Calculated properties

GdCuHg₂Cd₁₂S₁₆ [I-42m, No. 121] by r²SCAN+rVV10 (remark: the magnetic order is undecided) -> net magnetic moment 0.22 μB per atom
rutile GeO₂ by r²SCAN0 -> volume 9.1 Å³ per atom [experimental value: volume 9.26 Å³/atom (diffraction)]
lanthanum nickel indium nitride La₄₇Ni₁₅InN [Cm, No. 8] by DFT (r2SCAN) -> volume 30.2 Å³ per atom
BiAlTe2 [P-3m1], (10-10) surface by r²SCAN+rVV10 (remark: perhaps lowered by a distortion) -> surface energy 0.22 J/m²
LaZnPO(114) surface [P4/nmm, No. 129] by r²SCAN+rVV10 -> surface energy 1.11 J/m²
titanium osmium oxide Ti₅Os₂O₂ [I4/mmm, No. 139] by DFT (r2SCAN) -> energy above competing phases 27 meV/atom, states at Fermi level 0.16 per eV per atom
Lu₃MgCo₇Ga intermetallic [R3m, No. 160] by DFT (r2SCAN) -> largest atomic moment 1.65 μB, magnetisation 0.60 T, size of the spin polarisation at Fermi level 24 %, lead of parallel spins over the best other order 16.4 meV per magnetic atom
Pr3SbSe3 [R3c], elements: metals by r²SCAN+rVV10 -> energy of the cheapest swap of two unlike atoms 6.35 eV
YRh₂ intermetallic [P6₃/mmc, No. 194], (0001) face by DFT (r2SCAN) -> surface energy 1.87 J/m²
BaCu₃ intermetallic [R-3m, No. 166] by DFT (r2SCAN) -> formation energy -0.03 eV per atom
defect chalcopyrite ZnIn₂Te₄ by DFT-PBEsol -> bulk modulus 29 GPa
stannite Ag₂CdGeSe₄ by DFT-PBEsol -> net magnetic moment 0.00 μB per atom
Pb₈Ti₁₅TcO₃₉N [Cm, No. 8], gap: HSE06, wavelength: 589, thickness: 500 by r²SCAN with spin-orbit coupling, by independent particles and with the shift to HSE06's gap -> spread of the onset of absorption between polarisations with spin-orbit coupling 0.76 eV, absorption coefficient at 589 nm with spin-orbit coupling 0 per μm, limiting solar efficiency of a film 500 nm thick with spin-orbit coupling 10.8 %, electronic permittivity by independent particles with spin-orbit coupling 4.82
Zr₂₄Au₁₀C₁₂PS [P2₁/m, No. 11] by DFT (r2SCAN) -> volume 16.8 Å³ per atom
SrLa₁₂Sn₂TcO₂₄ [R-3, No. 148] by HSEsol -> formation energy -3.12 eV per atom
CrSnSbO6 [P42nm], elements: metals by DFT (r2SCAN) -> energy of the cheapest swap of two unlike atoms 0.26 eV
Mn₅Al₈ intermetallic [I4/m, No. 87], (231) face by PET-MAD, on structures that it relaxed and DFT didn't (remark: on (231), O next to Al, H to Mn) -> energy of H2O's fragments side by side by a learned potential, which relaxed the structures -0.93 eV
Co₁₈Ni₁₄IrCu₁₁ intermetallic [R3m, No. 160] by DFT (r2SCAN) -> density 9.59 g/cm³, energy above competing phases 25 meV/atom, cohesive energy 4.54 eV/atom, states at Fermi level 0.70 per eV per atom
SrAlSiN₃ [Cc, No. 9] by DFT (r2SCAN) -> bulk modulus 172 GPa
W12Po2Se11S11 [P3] by r²SCAN+D4 -> net magnetic moment 0.00 μB per atom
Zr₂WOs₃ intermetallic [R-3m, No. 166], (01-15) face by DFT (r2SCAN) -> surface energy 2.78 J/m²
neodymium platinum antimonide NdPtSb [F-43m, No. 216], (210) face by DFT (r2SCAN) -> surface energy 1.17 J/m²
Heusler Co₂ZnGe by DFT (r2SCAN) -> volume 11.5 Å³ per atom
lead erbium bismuth telluride Pb₃Er₈Bi₅Te₂₄ [Cm, No. 8] by r²SCAN+rVV10 -> volume 34.1 Å³ per atom
RbGdIn₈Ga₂Te₁₂ [C2, No. 5] by r²SCAN+rVV10 (remark: the magnetic order is undecided) -> largest atomic moment 7.04 μB, magnetisation 0.10 T, lead of parallel spins over the best other order 0.0 meV per magnetic atom
magnesium vanadium oxide MgV₂O₆ [C2/m, No. 12], (001) face by DFT (r2SCAN) -> ionization potential 7.44 eV
NaSrTeF(001) surface [P4/nmm, No. 129] by r²SCAN+rVV10 -> semilocal ionisation energy 3.92 eV, semilocal electron affinity 1.05 eV
indium phosphide InP [P4₂/mnm, No. 136] by r²SCAN+rVV10 -> volume 26.8 Å³ per atom [experimental value: InP (F-43m): volume 25.03 Å³/atom (diffraction)]
barium iridium phosphide BaIr₂P₂ [P3₂21, No. 154] by r²SCAN+rVV10 -> density 10.00 g/cm³, energy above competing phases 21 meV/atom, cohesive energy 5.88 eV/atom
Ir₅Pt₂ intermetallic [R-3m, No. 166], (0001) face by DFT (r2SCAN) (remark: on (0001), next to Pt) -> energy of H2's fragments side by side in r2SCAN -0.57 eV
L11 NiCu(10-14) surface by DFT (r2SCAN) -> work function 4.70 eV
Ni(NO₃)₂ [Pa-3, No. 205] by r²SCAN+U -> bulk modulus 55 GPa